DFT results

- Cd5OS4 [I-4m2]: OFR2 average volume per atom 23 Å^3/atom
- GaAl3N3As [P3m1]: HSE12s average volume per atom 13 Å^3/atom
- gadolinium gallium oxide (GdGa3O6) [R3]: DFT-PBEsol average volume per atom 11 Å^3/atom
- Ga2Al2BSb5 [R3m]: DFT (LDA) average volume per atom 26 Å^3/atom
- GaAl2BN4 [I-4], at 4 GPa: PET-OMat-S (machine-learned potential) average volume per atom 9 Å^3/atom
- In3Au4Zn [P4/mmm]: PET-MAD-S 1.6 (machine-learned potential) average volume per atom 19 Å^3/atom
- Sn4Si3C [P3m1]: MACE-MPA-0 (machine-learned potential) average volume per atom 25 Å^3/atom
- tantalum cobalt silicide (Ta4CoSi) [I422], -0.8% strain applied along the [110] axis: PET-OMat-S (machine-learned potential) average volume per atom 16 Å^3/atom
- Ti3Nb2Au intermetallic [P4/mmm]: DFT (r2SCAN) average volume per atom 17 Å^3/atom
- indium gallium thallium antimonide (InGa3TlSb5) [R3m]: r²SCAN+rVV10+SOC average volume per atom 31 Å^3/atom
- zinc indium gallium sulfide (Zn3InGaS6) [R3m]: GAM average volume per atom 22 Å^3/atom
- alpha-germanium(II) telluride [R3m]: DFT (LDA) average volume per atom 25 Å^3/atom [expt.: GeTe (Fm-3m): volume = 26.81 Å³/atom (diffraction)]
- Mn4CP [I422]: SevenNet-l3i5 (machine-learned potential) average volume per atom 10 Å^3/atom
- TiW2MoS2Se6 [Pmm2]: rVV10 average volume per atom 21 Å^3/atom
- cadmium mercury sulfide (Cd3HgS4) [P-43m]: DFT (r2SCAN) average volume per atom 26 Å^3/atom
- WMo5 intermetallic [C2/m]: DFT (r2SCAN) average volume per atom 16 Å^3/atom